Computed values

Q: What does ωB97X give for tetragonal LiCo₂GaO₄ in I4̄2m, no. 121?
A: The calculated minimum direct band gap is 8.565 eV and the largest atomic spin magnetic moment is 2.631 μB.

Q: What does r2SCAN give for Ag3PS4 in Pmn21 (-1% biaxial strain in the (100) plane)?
A: The longest S bond length in the first coordination shell is 2.069 Å and the εzz (z normal to the (100) plane) is 1.080 %.

Q: What does CHGNet 0.3.0 (machine-learned potential) give for tetragonal CdHg₃Te₄ in I4̄2m, no. 121 (under 2 GPa pressure)?
A: The volume is 35 Å^3/atom.

Task: estimate the rVV10 result for rhombohedral ScGeSe₃ in R3̄, no. 148.
Answer: me* 1.01 m0

Q: What does PET-OMAD-S (machine-learned potential) give for monoclinic Cd₂Zn₂SeS₃ in C2, no. 5?
A: The lowest Γ-point phonon frequency excluding acoustic modes (imaginary reported as negative) is 58.48 cm^-1.

Q: What does r2SCAN give for tetragonal Zr₄AgGa in I422, no. 97 (-1.6% uniaxial strain parallel to [100])?
A: The lowest Γ-point phonon frequency excluding acoustic modes (imaginary reported as negative) is 97.86 cm^-1.

Task: estimate the PET-MAD-S 1.6 (machine-learned potential) result for monoclinic InGa₂AlN₂As₂ in Pm, no. 6 (same cell size and shape as InGa₂AlN₂P₂).
Answer: lowest Γ-point phonon frequency excluding acoustic modes (imaginary reported as negative) 62.01 cm^-1

Q: What does rev-vdW-DF2 give for rhombohedral Zn₂In₂O₅ in R3m, no. 160 (remark: doubtful: it includes the strain energy of another functional's geometry)?
A: The formation energy per atom is -1.6 eV atom⁻¹.

Task: estimate the LDA result for tetragonal Ti₂VPt in P4/mmm, no. 123.
Answer: DOS within ~0.2 eV of EF 0.807 states/eV per atom and mean carrier speed at the Fermi energy 3.601 10⁵ m/s

Q: What does PET-OMAD-S (machine-learned potential) give for orthorhombic Be₅STe₄ in Imm2, no. 44 (remark: without LO-TO splitting)?
A: The top zone-centre optical mode is 546 cm^-1.

Task: estimate the PBEsol+D3(BJ) result for rhombohedral NaAgPbCdCl₆ in R3, no. 146.
Answer: me* 0.94 m0

Q: What does r2SCAN give for orthorhombic Mg₂Rh₃In in Cmmm, no. 65 (-2.25% uniaxial strain parallel to [100])?
A: The lowest Γ-point phonon frequency excluding acoustic modes (imaginary reported as negative) is 90.14 cm^-1.

Q: What does LDA give for rhombohedral Ge₃Si₇ in R3m, no. 160 (biaxially strained by +1.5% in the (0001) plane, cell otherwise fixed)?
A: The energy difference ΔE with respect to the unstrained lattice is 6.244 meV per atom and the mean biaxial stress (tension positive) is 3.110 GPa.

Q: What does LDA give for tetragonal BaCa₃Se₄ in P4/mmm, no. 123 (under 4 GPa pressure)?
A: The volume is 26 Å^3/atom.

Q: What does GW (G₀W₀@r2SCAN) give for monoclinic MgVAsO₂F₈ in Cm, no. 8 (same cell size and shape as MgNbVO₂F₈)?
A: The calculated band gap Eg is 6.3 eV.

Q: What does r2SCAN50 give for herzenbergite (SnS) (under 3 GPa pressure)?
A: The calculated minimum direct band gap is 3.114 eV.
Experimentally, SnS (alpha-SnS, orthorhombic Pnma) at ambient pressure has a smallest direct gap of 1.3 eV (single crystal, 300 K, spectroscopic ellipsometry).

Task: estimate the HSE06 result for tetragonal Pd₂InGa in P4/mmm, no. 123.
Answer: DOS within ~0.2 eV of EF 0.304 states/eV per atom, mean carrier speed at the Fermi energy 9.329 10⁵ m/s, Hill-averaged shear modulus GH 39.36 GPa, E_Hill 107.7 GPa, elastic stiffness coefficient c11 173.8 GPa and elastic stiffness coefficient c12 120.4 GPa

Q: What does r2SCAN+D3(BJ) give for orthorhombic K₂Pd₃Se₄ in Fmmm, no. 69?
A: The lowest Γ-point phonon frequency excluding acoustic modes (imaginary reported as negative) is 73.73 cm^-1.

Q: What does PBEsol give for monoclinic Na₅InO₄ in C2/m, no. 12?
A: The volume is 15 Å^3/atom.

Task: estimate the TM result for B1 TiC (+2% uniaxial strain parallel to [111]).
Answer: DOS within ~0.2 eV of EF 0.148 states/eV per atom, energy difference ΔE with respect to the unstrained lattice 4.847 meV per atom and uniaxial stress (+ tensile, − compressive) 8.414 GPa

Q: What does MVS give for ZrTiGeS6 in P3m1?
A: The calculated band gap Eg is 0.6 eV.

Q: What does r2SCAN give for cubic PdSnTe in F4̄3m, no. 216?
A: The volume is 25 Å^3/atom.

Q: What does vdW-DF-cx+U give for orthorhombic CdHg₃ZnSe₅ in Imm2, no. 44 (under 2 GPa pressure)?
A: The calculated band gap Eg is 0.0 eV.

Task: estimate the PBEsol result for La2YNi2 in Cmmm (remark: without LO-TO splitting).
Answer: top zone-centre optical mode 161 cm^-1

Task: estimate the LDA result for CGe2Si5 in P3m1 (remark: without LO-TO splitting).
Answer: top zone-centre optical mode 640 cm^-1

Task: estimate the PBEsol result for rhombohedral CaIn₂PbBr₆ in R3, no. 146 (-3% uniaxial strain parallel to [0001]).
Answer: static dielectric constant 15

Task: estimate the PBEsol result for tetragonal MgAl₂GeN₄ in I4̄2m, no. 121 (+3% (100) biaxial strain).
Answer: volume 11 Å^3/atom

Q: What does r2SCAN give for tetragonal MgZn₄Se₂Te₃ in I4̄m2, no. 119?
A: The volume is 27 Å^3/atom.

Task: estimate the PET-MAD-S 1.6+D3(BJ) (machine-learned potential) result for triclinic HgGaBr₄ in P1̄, no. 2 (under 6 GPa pressure) (remark: without LO-TO splitting).
Answer: top zone-centre optical mode 309 cm^-1

Task: estimate the r2SCAN result for monoclinic Sr₄HfPbO₈ in P2/m, no. 10 ([001]–[010] shear strain: +2.25%) (remark: without LO-TO splitting).
Answer: top zone-centre optical mode 630 cm^-1

Q: What does r2SCAN give for tetragonal BaLaCuS₄ in I4mm, no. 107 (remark: without LO-TO splitting)?
A: The top zone-centre optical mode is 300 cm^-1.

Task: estimate the HSE06 result for tetragonal ZrTiZn in P4/mmm, no. 123.
Answer: volume 18 Å^3/atom